Cu3BS4 [I-42m]; r2SCAN; formation energy -0.4 eV per atom
Mg$_{31}$O$_{32}$V [Pm$\bar{3}$m]; r2SCAN0; formation energy -3.0 eV per atom
GdCd5 [Cmmm]; r2SCAN; formation energy -0.2 eV per atom
S$_2$Ta$_5$ [I4/mmm]; r2SCAN+rVV10; formation energy -0.6 eV per atom
MAB phase manganese aluminium boride; r2SCAN; formation energy -0.4 eV per atom
O$_{31}$Si$_8$TeZn$_{16}$ [P1]; r2SCANh; formation energy -2.2 eV per atom
Fe2Co5Al [Pbam]; r2SCAN; formation energy -0.1 eV per atom
Tl2SnCl4F2 [C2/m]; HSE06+D3; formation energy -1.6 eV per atom
CaAgBi2 [I4/mmm]; r2SCAN; formation energy -0.4 eV per atom
VB [R-3m]; r2SCAN; formation energy -0.6 eV per atom; vs measured: VB (Cmcm): formation enthalpy = -138.49 kJ/mol, or -0.71768 eV/atom (298 K)
GaNO$_2$Zn$_2$ [Cmc2$_1$]; r2SCAN; formation energy -1.3 eV per atom
RhSc$_2$ [I4/mmm]; r2SCAN; formation energy -0.7 eV per atom
BiCu$_4$P$_{10}$ [R3m]; r2SCAN; formation energy -0.1 eV per atom
AuCs$_{16}$Cu$_{15}$Se$_{16}$ [C2/m]; HSEsol; formation energy -0.8 eV per atom
NScZr$_2$ [P6$_3$/mmc]; PBEsol; formation energy -1.0 eV per atom
Bi$_3$Ni [Im$\bar{3}$]; r2SCAN+rVV10; formation energy 0.0 eV per atom; vs measured: Bi3Ni (Pnma): formation enthalpy = -8.001 kJ/mol (298.15 K, solution calorimetry in liquid Bi)
BBaBiS$_4$ [C2/m]; r2SCAN+rVV10; formation energy -1.1 eV per atom
CrCu63 [Fm-3m]; revTPSS; formation energy 0.0 eV per atom
GaHo$_2$Sb$_4$ [P$\bar{4}$m2]; r2SCAN+rVV10; formation energy -0.7 eV per atom
B$_4$Co$_2$Ti [Immm]; r2SCAN; formation energy -0.6 eV per atom
AsLa$_5$S$_4$ [I4/mmm]; PBEsol; formation energy -2.1 eV per atom
bismuth tungsten oxide [C2/m]; HSE06+D3; formation energy -1.6 eV per atom; vs measured: Bi2WO6 (Pca21): formation enthalpy = -1441 kJ/mol (oxide-melt solution calorimetry)
wurtzite zinc monoselenide; r2SCAN; formation energy -0.8 eV per atom; vs measured: ZnSe (F-43m): formation enthalpy = -163 kJ/mol
Ag$_2$GeSrTe$_4$ [I222]; r2SCAN+rVV10; formation energy -0.5 eV per atom